TaDySr2O6 (space group P2_1/c) | r2SCAN+rVV10 | volume per atom: 14.0 Å³ per atom
TaCuRb2Te4 (space group Fddd) | DFT (r2SCAN) | computed band gap: 1.18 eV
Ni3MgSi2 (space group P6/mmm) | DFT (r2SCAN) (remark: the magnetic order is undecided) | maximum magnetic moment on an individual atom: 0.08 μ_B | saturation magnetisation μ_0M_s: 0.03 T | spin polarization ratio at the Fermi energy (absolute value): 19 % | energy of the lowest non-ferromagnetic order relative to the ferromagnetic state: 1 meV per magnetic atom
Mo3V2TiB4 (space group Amm2) | linear response in r2SCAN | r2SCAN electron-phonon coupling constant λ including any spin-orbit correction: 0.23
A15 triniobium aluminide | DFT (r2SCAN) | degree of current spin polarization (negative when minority-spin dominated): 0.00 % | lowest plasma frequency ωp along any direction: 4.36 eV | intraband plasma frequency maximised over crystal directions: 4.36 eV | ρ0λ: 7.7 10⁻¹⁶ Ω m² | ρλ figure of merit along the optimum axis: 7.7 10⁻¹⁶ Ω m² | resistivity times electron mean free path along the axis where the product is largest: 7.7 10⁻¹⁶ Ω m²
rhombohedral Sb (space group R-3m) | HSE06 with spin-orbit coupling | signed inversion gap at the HSE06 level (positive if normal, negative if inverted): -1.69 eV | HSE06 band gap including spin–orbit coupling: 0.00 eV
InCd2CuS4 (space group I-42m) | HISS | band gap calculated with HISS: 1.96 eV | computed difference between the lowest direct and fundamental band gaps (E_dir − Eg) in HISS: 0.00 eV
alpha-cuprous aluminum tetrachloride | hybrid DFT (HSE06) | computed Eg (direct): 4.70 eV [lab value: optical gap 4.3 eV (powder, diffuse reflectance edge)]
matlockite-type strontium fluorobromide (space group P4/nmm) | Boltzmann equation in the hybrid HSE06 | relative weight of the Wigner coherence term in κ_lat at room temperature (BTE with the HSE06 hybrid functional): 7.77 % | max-to-min anisotropy ratio of the phonon thermal conductivity at room temperature from HSE06 BTE calculations: 2.04 | κL along the lowest-κ direction at room temperature (HSE06, BTE): 1.25 W/(m K) | mean frequency-normalised phonon linewidth at room temperature from HSE06 Boltzmann transport: 3.83 % | direction-averaged lattice thermal conductivity κ_lat at room temperature from the HSE06 phonon BTE: 2.12 W/(m K) | orientation-averaged phonon thermal conductivity at room temperature for a crystallite size of 20 nm, calculated with the HSE06 hybrid functional: 1.48 W/(m K)
half-Heusler PtMgSb | G₀W₀@r2SCAN | G0W0 electron lifetime at 2 eV: 8.4 fs | mean free path for inelastic scattering of 2 eV electrons at the G0W0 level: 5.7 nm | mean free path for inelastic scattering of 5 eV electrons at the G0W0 level: 2.0 nm | G0W0 quasiparticle lifetime of holes 2 eV below the Fermi level: 4.9 fs | hot-hole inelastic mean free path λh at 2 eV from one-shot GW: 3.1 nm
ZnNi4Zr (space group F-43m) | DFT (r2SCAN) | formation energy per atom: -0.40 eV atom⁻¹
chalcopyrite cadmium silicon arsenide | G₀W₀@r2SCAN | computed Eg,dir − Eg (G0W0, no excitonic effects): 0.00 eV
(01-18) Ta3HfC4 surface (space group R-3m) | DFT (r2SCAN) | surface energy γ: 1.78 J m-2
Pd2Te (space group Pnma) | Meep, on r2SCAN | wire-grid polarizer extinction ratio at 365 nm: 22.4 dB | TM transmittance of the wire-grid polarizer at 365 nm: 65 %
AlTi3H3 (space group Pm-3n) | DFT (r2SCAN) | modulus of elasticity in shear: 66 GPa | Young's modulus E: 170 GPa
V3AsN (space group Cmcm) | DFT (PBEsol) | computed band gap: 0.00 eV [lab value: band gap 0 eV (filled Re3B type, a metal, no gap)]
V3Pb5O12 (space group P6_3/m) | DFT (r2SCAN) (remark: the magnetic order is undecided) | magnetization M: 0.00 μB per atom
RbTlS2O8 (space group R32) | r2SCAN+rVV10 | formation energy per atom: -1.55 eV atom⁻¹
Ru2YSiC (space group Cmcm) | DFT (r2SCAN) | magnetization M: 0.00 μB per atom
CuGeAsS (space group Pmn2_1), temperature: 300 | Boltzmann equation in r2SCAN | mean phonon thermal conductivity at room temperature calculated with the r2SCAN functional: 10.15 W/(m K) | smallest eigenvalue of the κL tensor at room temperature (r2SCAN-BTE): 9.31 W/(m K) | κL anisotropy (max/min) at room temperature from the r²SCAN phonon BTE: 1.26 | average relative linewidth ⟨Γ/ω⟩ at room temperature from the r2SCAN phonon Boltzmann equation: 1.68 % | fraction of the phonon thermal conductivity carried by interband tunneling at room temperature (r2SCAN BTE): 0.96 %
V2GaO6 (space group Cm), temperature: 300 | Boltzmann equation in the hybrid HSE06 | mean frequency-normalised phonon linewidth at room temperature from HSE06 Boltzmann transport: 9.89 %
cobalt(II) fluoride (CoF2) (space group P4_2/mnm), temperature: 300 | Boltzmann equation in the hybrid HSE06 | mean frequency-normalised phonon linewidth at room temperature from HSE06 Boltzmann transport: 2.42 % | relative weight of the Wigner coherence term in κ_lat at room temperature (BTE with the HSE06 hybrid functional): 3.30 %
(100) Al3ZnCa surface (space group I4mm) | DFT (r2SCAN) | surface energy γ: 1.06 J m-2
YSi2 (space group Cmmm), (131) surface | DFT (r2SCAN) | workfunction: 4.00 eV [lab value: YSi2 (phase not stated): work function 3.2 eV (thermionic emission)]
Al4Y2Sr6O15 (space group C2) | r2SCAN+rVV10 | formation energy per atom: -3.40 eV atom⁻¹
SnIn2Te (space group I-42d), temperature: 300, grain: 20 | Boltzmann equation in PET-MAD, on a structure that the potential relaxed and DFT didn't (remark: without scattering by electrons) | average lattice thermal conductivity at room temperature from the Boltzmann transport equation with a machine-learned potential: 5.46 W/(m K) | lattice contribution to the thermal conductivity at room temperature, maximum over all directions (Boltzmann transport, machine-learnt potential): 5.47 W/(m K) | lattice thermal conductivity along the least conductive direction at room temperature (BTE, machine-learned potential): 5.44 W/(m K) | highest-to-lowest directional ratio of lattice thermal conductivity κl at room temperature obtained by solving the BTE with a machine learning potential (MLP): 1.01 | isotopically pure mean κL at room temperature (MLIP, BTE): 5.51 W/(m K) | lattice thermal conductivity along the a axis at room temperature from the Boltzmann transport equation with a machine learning interatomic potential: 5.47 W/(m K)
CuGeAsSe (space group Pca2_1) | hybrid DFT (HSE06) | computed band gap: 0.75 eV
Ti4SiN2 (space group Cmcm) | DFT (r2SCAN) | frequency of the lowest Γ-point optical mode: 127 cm-1 | highest Γ-point phonon frequency without LO–TO splitting: 593 cm-1
UH8C6O6 (space group P-1) | DFT (r2SCAN) | compression modulus: 13 GPa
kesterite SnFeAg2S4 | hybrid DFT (HSE06) | computed Eg (direct): 1.68 eV
Mg2Si2As3P (space group C2) | DD-r2SCANH with spin-orbit coupling | DD-r²SCANH direct–fundamental gap difference Eg,dir − Eg: 0.00 eV
NbFe6Ge6 (space group P6/mmm) | DFT (r2SCAN) | formation energy per atom: -0.11 eV atom⁻¹